Computed values

trigonal MoZrHf2N4 in P3m1, P = 10 GPa by GGA-PBE => electronic DOS in a window of about ±0.2 eV centered on the Fermi energy 0.380 states/eV per atom
orthorhombic SnSiO4 in Cmmm, biaxially strained by -3% in the (100) plane by rigid-ion Morse (force field) => V/N 10 Å^3/atom
trigonal Bi2NiRu in P-3m1, biaxially strained by +0.8% in the (0001) plane by vdW-DF2 => electronic DOS in a window of about ±0.2 eV centered on the Fermi energy 0.935 states/eV per atom, strain energy per atom 1.033 meV per atom, average in-plane stress (tensile positive) 0.782 GPa
trigonal Al2GaN3 in P3m1 by GGA-PBEsol (remark: without LO-TO splitting) => maximum zone-center phonon frequency (no LO-TO splitting) 773 cm-1
rhombohedral HfSi5N8 in R-3m, using the GeSi5N8 cell parameters by r²SCAN => static dielectric constant ε0 18
PtNi2 in I4/mmm, +0.8% uniaxial strain along [110] by GGA-PBE => V/N 13 Å^3/atom
monoclinic MoW2S3Se3 in Cm, biaxially strained by -1.6% in the (001) plane by PBE+D3(BJ) => V/N 18 Å^3/atom
tetragonal LaOBiS2, ε_[110] = +1.5%, uniaxial by r2SCAN+rVV10 => conduction-band effective mass 0.24 m_0
hexagonal TlZn3PAs2 in P-6m2, biaxially strained by -1% in the (0001) plane by PET-OMat-S (machine-learned potential) => strain energy per atom 1.372 meV per atom, average in-plane stress (tensile positive) -0.997 GPa
orthorhombic zirconium titanate in Pmma, -4.5% equibiaxial strain in (001), other strain components zero by HSE => theoretical minimum direct energy gap 4.101 eV; vs expt.: unstrained ZrTiO4 (alloy, Pbcn): band gap = 3.65 eV (diffuse reflectance at room temperature)
trigonal GeBi2Ga2Te7 in P3m1, P = 6 GPa by rev-vdW-DF2 (remark: doubtful: the average over energy may be far from the value at the Fermi level itself, and can even change the other way) => electronic DOS in a window of about ±0.4 eV centered on the Fermi energy 0.356 states/eV per atom
molybdenum diselenide, 2D slab, in-plane εxx = εyy = +1% by CHGNet 0.3.0 (machine-learned potential) (remark: without LO-TO splitting) => maximum zone-center phonon frequency (no LO-TO splitting) 283 cm-1